Simulation summary

BiInTe (Pnma) by r2SCAN+rVV10 -> elongation of the Wulff shape 1.06, flatness of the crystal's equilibrium form 1.36, largest {hkl} Wulff area fraction 46 %, weighted surface energy of the Wulff shape 0.48 J m-2, formation energy ΔEf for a 5 nm crystallite -0.167 eV per atom, sphericity of the Wulff shape 0.91
cupric metaphosphate (CuP₂O₆) (#15) by DFT-r2SCAN -> volume 12 Å^3/atom [experimental value: volume = 11.86 Å³/atom (diffraction)]
AgInOF2 (Pnma) by r2SCAN+rVV10 -> G 33 GPa, Young's modulus 90 GPa
PbFe7(SO4)8(OH)7·H2O (P1) by r2SCAN+U+rVV10 -> incompressibility 63 GPa
Cs2BaTa2O7 (I4/mmm), (001) surface by r2SCAN+rVV10 -> ionization energy 3.3 eV
Ru₃Mg₂LaSi₃ (#129) by DFT-r2SCAN -> enthalpy of formation -0.6 eV per atom
BeSi₄O₉ (#5) by a learned potential, on a structure that the potential relaxed and DFT didn't -> volume of the MLFF-optimized structure without DFT optimization 13.03 Å^3/atom, MLIP formation energy (MLIP-relaxed structure, no DFT relaxation) -3.151 eV per atom, machine-learned force field energy above the hull of competing phases (MLFF-optimised geometry, not optimised by DFT) 36 meV/atom
NiGaSn (P4/nmm), (100) surface, no spin by DFT-r2SCAN -> vacuum work function 4.6 eV